Relaxed structures from a DFT study of interstitial Fe in Nb2O5 (C2/c)

They can include metastable forms and reference structures, such as a clean host or a free molecule. Learned potentials proposed many of the starting structures, and made any amorphous part.

A periodic cell (FeNb20O50, charge +4, net moment 6 μB), relaxed in HSE06 with forces of up to 0.19 eV/Å left:
71
Lattice="6.3972 -7.3394 0.0298 -7.8231 -2.4465 5.3619 -4.9713 -7.3394 -5.4214" pbc="T T T"
Nb -0.781 -13.486 -4.057
Nb -3.507 -10.98 -4.086
O -5.279 -6.764 -4.122
Nb -3.496 -6.444 -3.785
O -1.733 -14.993 -3.382
O -1.713 -10.099 -3.401
O 2.109 -11.897 -2.889
O -4.213 -9.476 -2.871
O -0.74 -12.484 -2.592
O -7.149 -10.046 -2.61
O -0.756 -7.572 -2.594
O -3.231 -11.87 -2.09
O 3.142 -9.435 -1.966
O -3.283 -6.997 -1.981
Nb -4.154 -13.386 -1.478
Nb -1.432 -10.965 -1.355
Nb -7.858 -8.57 -1.413
O -6.071 -7.908 -1.372
Nb -1.368 -6.01 -1.369
Nb 2.178 -10.93 -1.267
O 0.376 -10.353 -1.309
Nb -4.314 -8.634 -1.297
Nb 2.173 -6.111 -1.273
O 0.395 -5.392 -1.307
O -6.057 -12.899 -1.239
O -8.829 -11.906 -0.764
O -2.573 -14.358 -0.698
O -2.45 -9.459 -0.71
O 3.984 -6.989 -0.681
O -2.435 -4.549 -0.707
O -4.98 -10.1 -0.182
O -4.942 -5.187 -0.188
O 1.47 -2.715 -0.169
O -4.959 -14.953 -0.071
O 1.483 -7.597 -0.119
O -7.731 -14.326 0.133
O -1.6 -12.001 0.095
O -7.876 -9.541 0.082
O -1.433 -7.051 0.101
O -1.426 -2.177 0.141
O -10.361 -10.184 0.631
O -3.945 -2.798 0.638
O -4.202 -12.639 0.712
O -3.968 -7.689 0.654
O 2.512 -5.205 0.675
Fe -6.129 -13.494 0.803
Nb -8.528 -11.032 1.313
O -0.337 -9.257 1.305
Nb -2.087 -8.511 1.258
O -6.804 -6.799 1.294
Nb -8.579 -6.175 1.298
Nb -4.993 -6.168 1.28
Nb -2.106 -3.691 1.323
O -6.721 -11.759 1.357
Nb -4.822 -10.862 1.441
Nb 1.443 -8.627 1.355
O -0.328 -4.33 1.383
O -3.149 -10.12 1.974
O -9.611 -7.712 1.987
O -3.133 -5.241 1.993
O -5.721 -9.509 2.545
O 0.712 -7.063 2.513
O -5.645 -4.656 2.501
O -2.142 -7.614 2.781
O -8.618 -5.157 2.754
O -4.67 -2.108 3.324
O -4.633 -7.026 3.373
Nb -2.971 -6.062 3.872
O -1.048 -10.343 4.021
Nb -5.66 -3.656 3.966
Nb -2.823 -10.978 4.053

A periodic cell (FeNb20O50, charge +6, net moment 4 μB), relaxed in DD-RSH-CAM with forces of up to 0.16 eV/Å left:
71
Lattice="6.3972 -7.3394 0.0298 -7.8231 -2.4465 5.3619 -4.9713 -7.3394 -5.4214" pbc="T T T"
Nb -0.762 -13.54 -4.095
O -5.358 -6.765 -4.088
Nb -3.607 -11.134 -4.032
Nb -3.577 -6.15 -4.04
O -1.738 -15.058 -3.414
O -1.696 -10.146 -3.403
O 2.18 -11.981 -2.774
O -4.192 -9.577 -2.784
O -7.106 -10.121 -2.594
O -0.71 -12.595 -2.482
O -0.792 -7.657 -2.529
O -3.164 -11.881 -2.018
O 3.166 -9.45 -2.022
O -3.257 -7.025 -1.996
Nb -1.493 -10.685 -1.609
Nb -7.954 -8.77 -1.479
Nb 2.222 -10.918 -1.356
O -6.093 -7.846 -1.408
Nb -1.499 -6.106 -1.398
O 0.327 -5.524 -1.408
Nb -4.176 -13.438 -1.342
O -5.962 -12.809 -1.292
O 0.298 -10.448 -1.25
Nb -4.278 -8.572 -1.345
Nb 2.052 -6.225 -1.218
Fe -6.747 -6.142 -0.845
O -2.205 -14.316 -0.722
O -8.844 -11.913 -0.694
O -2.541 -4.591 -0.677
O -2.42 -9.374 -0.645
O 3.953 -7.036 -0.596
O -5.044 -5.258 -0.226
O -4.783 -14.912 -0.079
O -4.924 -10.02 -0.113
O 1.42 -7.684 -0.123
O 1.448 -2.758 -0.061
O -1.479 -11.96 0.053
O -7.825 -9.508 0.135
O -7.868 -14.418 0.151
O -1.433 -6.972 0.197
O -1.499 -2.246 0.179
O -3.817 -12.524 0.702
O -10.34 -10.114 0.674
O -3.999 -7.612 0.694
O 2.415 -5.282 0.697
O -4.001 -2.837 0.685
O -6.737 -6.584 1.155
O -6.78 -11.666 1.316
Nb -5.051 -11.035 1.347
Nb -8.576 -10.929 1.26
Nb -2.04 -8.377 1.307
O -0.398 -4.398 1.34
Nb -2.182 -3.753 1.313
O -0.372 -9.203 1.418
Nb 1.44 -8.652 1.401
Nb -8.677 -6.142 1.442
Nb -4.876 -6.298 1.729
O -3.229 -5.248 2.036
O -3.147 -10.077 2.068
O -9.557 -7.678 2.066
O -5.52 -9.547 2.574
O 0.8 -7.098 2.634
O -5.688 -4.617 2.578
O -8.562 -5.112 2.85
O -2.232 -7.547 2.854
O -4.74 -7.038 3.432
O -4.673 -2.147 3.39
Nb -5.726 -3.754 4.118
O -7.474 -3.029 4.129
Nb -2.839 -10.985 4.152
Nb -2.774 -6.057 4.15

A periodic cell (FeNb20O50, charge +5, net moment 3 μB), relaxed in DD-RSH-CAM with forces of up to 0.17 eV/Å left:
71
Lattice="6.3972 -7.3394 0.0298 -7.8231 -2.4465 5.3619 -4.9713 -7.3394 -5.4214" pbc="T T T"
O 1.119 -14.027 -4.123
Nb -3.478 -10.976 -4.065
Nb -0.806 -13.555 -4.004
Nb -3.489 -6.442 -3.78
O -1.701 -10.106 -3.389
O -1.746 -15.032 -3.341
O 2.124 -11.879 -2.893
O -4.193 -9.484 -2.86
O -0.76 -12.499 -2.591
O -7.168 -10.056 -2.63
O -0.773 -7.562 -2.598
O -3.238 -11.888 -2.094
O 3.141 -9.429 -1.951
O -3.297 -7 -1.991
Nb -4.142 -13.419 -1.504
Nb -1.439 -10.981 -1.354
Nb -7.854 -8.604 -1.417
O -6.08 -7.958 -1.376
Nb -1.371 -6.004 -1.368
Nb 2.17 -10.928 -1.27
O 0.369 -10.389 -1.31
Nb -4.3 -8.64 -1.298
O 0.396 -5.417 -1.293
O -6.071 -13.001 -1.192
Nb 2.168 -6.108 -1.226
O -2.614 -14.387 -0.704
O -8.784 -11.962 -0.736
O -2.469 -9.474 -0.702
O 4.018 -6.972 -0.656
O -2.427 -4.539 -0.701
O -4.981 -10.077 -0.155
O -4.943 -5.181 -0.172
O -4.917 -14.961 -0.062
O 1.53 -7.579 -0.089
O 1.505 -2.72 -0.147
O -1.626 -12.011 0.083
O -7.898 -9.574 0.071
O -1.458 -7.049 0.087
O -1.42 -2.132 0.13
O -7.752 -14.333 0.205
O -10.362 -10.188 0.636
O -3.952 -2.79 0.622
O -4.205 -12.599 0.734
O -3.975 -7.68 0.657
O 2.554 -5.202 0.69
Fe -6.048 -13.438 0.799
Nb -2.111 -8.491 1.249
Nb -2.044 -3.597 1.247
Nb -8.528 -11.022 1.326
O -0.353 -9.235 1.277
O -6.852 -6.786 1.257
Nb -5.072 -6.192 1.255
Nb -8.634 -6.149 1.293
O -6.712 -11.741 1.371
Nb 1.413 -8.66 1.36
O -0.313 -4.29 1.372
Nb -4.845 -10.814 1.462
O -3.155 -10.103 1.998
O -9.631 -7.708 1.992
O -3.086 -5.218 1.958
O 0.714 -7.071 2.492
O -5.6 -4.698 2.529
O -5.699 -9.48 2.583
O -8.639 -5.151 2.743
O -2.142 -7.638 2.795
O -4.688 -2.143 3.307
O -4.596 -7.014 3.369
Nb -2.982 -5.968 3.661
Nb -2.828 -10.941 4.017
O -1.04 -10.388 3.999
Nb -5.663 -3.685 3.98

A periodic cell (FeNb20O50, charge +4, net moment 4 μB), relaxed in DD-RSH-CAM with forces of up to 0.13 eV/Å left:
71
Lattice="6.3972 -7.3394 0.0298 -7.8231 -2.4465 5.3619 -4.9713 -7.3394 -5.4214" pbc="T T T"
Nb -0.777 -13.478 -4.065
Nb -3.507 -10.978 -4.079
O -5.268 -6.729 -4.119
Nb -3.491 -6.451 -3.774
O -1.728 -14.978 -3.379
O -1.713 -10.091 -3.393
O 2.119 -11.896 -2.878
O -4.201 -9.486 -2.85
O -0.752 -12.468 -2.616
O -7.167 -10.042 -2.63
O -0.769 -7.565 -2.619
O -3.231 -11.875 -2.101
O 3.138 -9.445 -1.968
O -3.285 -7.006 -1.989
Nb -4.134 -13.382 -1.481
Nb -1.431 -10.967 -1.362
Nb -7.861 -8.579 -1.422
O -6.074 -7.947 -1.373
Nb -1.372 -6.016 -1.376
Nb 2.18 -10.934 -1.266
O 0.373 -10.388 -1.305
Nb -4.312 -8.636 -1.293
Nb 2.171 -6.105 -1.261
O 0.392 -5.427 -1.31
O -6.05 -12.937 -1.235
O -8.828 -11.917 -0.762
O -2.585 -14.369 -0.692
O -2.454 -9.471 -0.704
O 3.987 -6.996 -0.672
O -2.44 -4.558 -0.707
O -4.972 -10.082 -0.157
O -4.923 -5.18 -0.167
O -4.946 -14.958 -0.055
O 1.503 -7.587 -0.098
O 1.486 -2.706 -0.145
O -7.732 -14.323 0.127
O -1.62 -12.011 0.072
O -7.894 -9.552 0.059
O -1.451 -7.062 0.074
O -1.445 -2.188 0.121
O -10.362 -10.179 0.637
O -3.967 -7.681 0.649
O -3.946 -2.79 0.634
O -4.223 -12.625 0.708
O 2.512 -5.2 0.666
Fe -6.107 -13.486 0.797
Nb -8.53 -11.032 1.308
O -0.333 -9.215 1.304
Nb -2.091 -8.51 1.253
O -6.804 -6.761 1.295
Nb -8.576 -6.168 1.289
Nb -4.983 -6.162 1.287
Nb -2.11 -3.685 1.314
O -6.723 -11.748 1.353
Nb 1.447 -8.621 1.358
O -0.331 -4.295 1.376
Nb -4.83 -10.847 1.453
O -3.154 -10.109 1.982
O -9.62 -7.707 1.984
O -3.134 -5.236 2.005
O 0.733 -7.067 2.532
O -5.632 -4.665 2.524
O -5.705 -9.518 2.571
O -8.639 -5.148 2.729
O -2.153 -7.6 2.757
O -4.672 -2.117 3.319
O -4.629 -7.036 3.374
Nb -2.969 -6.071 3.88
Nb -2.828 -10.981 4.048
O -1.049 -10.383 4.024
Nb -5.656 -3.665 3.974

A periodic cell (FeNb20O50, charge +5, net moment 7 μB), relaxed in DD-RSH-CAM with forces of up to 0.15 eV/Å left:
71
Lattice="6.3972 -7.3394 0.0298 -7.8231 -2.4465 5.3619 -4.9713 -7.3394 -5.4214" pbc="T T T"
O 1.057 -14.075 -4.084
Nb -0.745 -13.533 -4.125
Nb -3.6 -11.122 -4.055
Nb -3.534 -6.148 -4.069
O -1.716 -15.034 -3.438
O -1.674 -10.125 -3.432
O 2.185 -11.964 -2.799
O -4.195 -9.564 -2.823
O -7.095 -10.091 -2.64
O -0.781 -7.641 -2.563
O -0.697 -12.58 -2.505
O -3.161 -11.862 -2.048
O 3.174 -9.431 -2.048
O -3.272 -7.017 -2.032
Nb -1.478 -10.681 -1.644
Nb -7.95 -8.759 -1.523
Nb 2.235 -10.909 -1.386
Nb -4.262 -8.551 -1.385
O -6.078 -7.837 -1.433
Nb -1.492 -6.15 -1.356
O 0.311 -5.497 -1.372
Nb -4.164 -13.42 -1.35
O -5.944 -12.782 -1.315
O 0.31 -10.431 -1.27
Nb 2.044 -6.192 -1.249
Fe -6.746 -6.141 -0.87
O -2.193 -14.301 -0.757
O -8.819 -11.891 -0.717
O -2.428 -9.384 -0.696
O -2.551 -4.581 -0.69
O 3.95 -6.997 -0.624
O -5.04 -5.226 -0.248
O -4.772 -14.902 -0.114
O -4.895 -9.998 -0.131
O 1.418 -7.654 -0.129
O 1.46 -2.739 -0.089
O -1.467 -11.954 0.027
O -7.854 -14.39 0.112
O -7.817 -9.492 0.095
O -1.507 -7.066 0.147
O -1.527 -2.208 0.089
O -10.328 -10.099 0.641
O -3.8 -12.531 0.68
O -4.012 -7.609 0.676
O 2.426 -5.248 0.703
O -4.013 -2.811 0.662
O -6.721 -6.573 1.133
Nb -8.493 -10.932 1.238
Nb -2.172 -3.685 1.231
O -6.715 -11.611 1.317
O -0.396 -4.368 1.294
Nb -4.937 -10.971 1.354
O -0.385 -9.184 1.397
Nb 1.404 -8.63 1.378
Nb -2.159 -8.549 1.383
Nb -8.657 -6.154 1.439
Nb -4.846 -6.266 1.7
O -3.138 -10.088 2.049
O -9.558 -7.683 2.035
O -3.222 -5.219 1.998
O -5.629 -9.517 2.571
O 0.816 -7.08 2.622
O -5.678 -4.594 2.566
O -2.225 -7.534 2.834
O -8.539 -5.158 2.86
O -4.74 -7.014 3.402
O -4.669 -2.127 3.364
Nb -2.841 -10.917 4.035
O -1.072 -10.34 4.113
Nb -2.751 -6.039 4.106
Nb -5.715 -3.743 4.112
